Simulation summary

Formula; Space group; Case; Functional; Remark; Result; experiment
fluorite-type platinum dialuminide; -; -3.6% uniaxial strain parallel to [001]; LAK; -; volume per atom 17.2 A^3/atom; unstrained PtAl2 (Fm-3m): volume 17.20 Å³/atom (diffraction)
AgCuSrGeS3Se; P1, No. 1; P = 2 GPa; DFT-HSE06; without LO-TO splitting; ω_max(Γ) 414 1/cm; -
Sn3SeS5; R3, No. 146; -2.25% uniaxial strain parallel to [11-20]; DFT (LDA); without LO-TO splitting; ω_max(Γ) 335 1/cm; -
Be4CdS2Se3; Imm2, No. 44; -; r²SCAN+D4; -; "relative permittivity ε_r (electronic contribution, averaged over directions) 5.620; directionally averaged long-wavelength refractive index 2.371"; -
AgMg3Zn2; Amm2; -; PBEsol+D3(BJ); -; volume per atom 16.4 A^3/atom; -
BeZnSe2; I-42d, No. 122; shear strain of +1.5% between the [110] and [001] directions; DFT-r2SCAN; without LO-TO splitting; ω_max(Γ) 513 1/cm; -
zinc silicon nitride (ZnSiN2); R3m, No. 160; shear strain of +4.5% between the [1-100] and [0001] directions; PBEsol on HSE06 bands + SOC; -; "directionally averaged electron mobility at 300 K 746.0 cm²/Vs; Tr(μ_h)/3 at T = 300 K 47.37 cm²/Vs"; -
Ga2Ag2S3Te; C2, No. 5; (010) biaxial strain, ε = +1.5%; DFT-PBEsol; -; lowest Γ-point phonon frequency excluding acoustic modes (imaginary reported as negative) 24.04 1/cm; -
Fe3Mn5; R32, No. 155; -; DFT-PBEsol; -; ΔE_f 0.06 eV per atom; -
K2CdSiSe4; I-42m; -; DFT-PBEsol; doubtful; electron effective mass 0.46 mₑ; -
SiSb2S4; R-3m, No. 166; -; r²SCAN+rVV10; -; "theoretical density 4.252 g/cm^3; nearest-neighbor distance averaged over all atoms 2.638 Å; cell parameter a 3.820 Å; c-axis lattice parameter 37.07 Å; mean first-shell distance at the S site 2.722 Å"; -
ZrHf2Te4SSe; Cm, No. 8; -; r²SCAN+D3(BJ); -; calculated band gap 0.00 eV; -
LiCu3TiTe4; P-43m; -; WC; -; electron effective mass 1.28 mₑ; -
Mg2SeCl2; P-3m1, No. 164; -; r²SCAN+D3(BJ); doubtful; hole effective mass (harmonic mean over directions) 0.524 mₑ; -
SiGe; R-3m; +0.75% biaxial strain in the (0001) plane; DFT-r2SCAN; -; calculated band gap 0.68 eV; Si0.5Ge0.5 (alloy, amorphous): optical gap 1.43 eV (film, hydrogenated a-Si,Ge:H, about 50 at.% Ge, magnetron sputtered, Tauc plot)
MoV2O8; Cmm2, No. 35; (001) biaxial strain, ε = +1%; DFT (LDA); -; "E_strained − E_unstrained 3.074 meV/atom; average in-plane stress (tensile positive) 4.130 GPa"; -
Nb6CN5; P-6m2, No. 187; -; PBEsol+DMFT; -; "max. long-lived d moment (PM state) 0.100 Bohr magnetons; largest instantaneous d-electron local moment 1.624 Bohr magnetons; QP mass enhancement 1.079"; -
Pt3Co; Pm-3m, No. 221; -; DFT (LDA); without LO-TO splitting; ω_max(Γ) 211 1/cm; -
Zr3S4Se2; P3m1; -; HISS+SOC; -; calculated smallest valence-to-conduction band gap at the same k-point 2.116 eV; -
CaN6; P21/m, No. 11; -; DFT-PBEsol; doubtful; hole effective mass (harmonic mean over directions) 3.116 mₑ; -
Cd2Ag2Ba3As4; P-3m1, No. 164; -; MACE-MPA-0 (machine-learned potential); -; lowest Γ-point phonon frequency excluding acoustic modes (imaginary reported as negative) 33.75 1/cm; -
Au4Rb2K4BrCl; I-4m2, No. 119; -; PBEsol+D3(BJ); -; hole effective mass (harmonic mean over directions) 0.266 mₑ; -
ordered ZnS0.2Se0.8; R3m, No. 160; -; PET-OMat-S (machine-learned potential); -; volume per atom 22.9 A^3/atom; -
PtPd2Cd; P4/mmm; -; DFT-PBEsol; doubtful; average Fermi velocity 3.621 10⁵ m/s; -
CaHSCl; P63mc, No. 186; lattice fixed to that of SrHSCl; DFT-HSE06; -; calculated smallest valence-to-conduction band gap at the same k-point 5.188 eV; -
CdLi2SiS3Te; Cm, No. 8; -; PET-MAD-S 1.6 (machine-learned potential); -; "polycrystalline shear modulus in the Voigt-Reuss-Hill approximation 18.57 GPa; Hill-averaged Young's modulus 48.24 GPa; highest zone-center phonon frequency of the computed cell 505.6 1/cm; isotropic Poisson ratio (VRH) 0.299; aggregate compressional wave velocity V_P 4.325 km s⁻¹; polycrystalline shear wave velocity 2.315 km s⁻¹"; -
ZnCuHf4N2; P-6m2, No. 187; -; DFT-PBEsol; -; bulk elastic modulus 159 GPa; -
H4PbNCl3; R3; -; PET-MAD-S 1.6 (machine-learned potential); -; "polycrystalline shear modulus in the Voigt-Reuss-Hill approximation 6.02 GPa; Hill-averaged Young's modulus 16.76 GPa; C11 32.29 GPa; C12 22.99 GPa; C13 20.57 GPa; C33 39.35 GPa"; -
Zn4BaGe2Si; P4/mmm, No. 123; -; DFT-PBEsol; -; electron-phonon resistivity at 300 K 32.4 micro-ohm cm; -
Cu2GaBTe4; I-4; -0.5% uniaxial strain along [100]; DFT-r2SCAN; -; calculated smallest valence-to-conduction band gap at the same k-point 1.231 eV; -
B5PAs2Sb2; Imm2, No. 44; -; HSE12s; -; "aggregate compressional wave velocity V_P 7.484 km s⁻¹; polycrystalline shear wave velocity 4.814 km s⁻¹; Debye temperature Θ_D from the average sound velocity 642.1 K"; -
Ti4S5O; C2, No. 5; -; DFT (LDA); -; average DOS within approximately ±0.4 eV of the Fermi level 0.557 states/eV per atom; -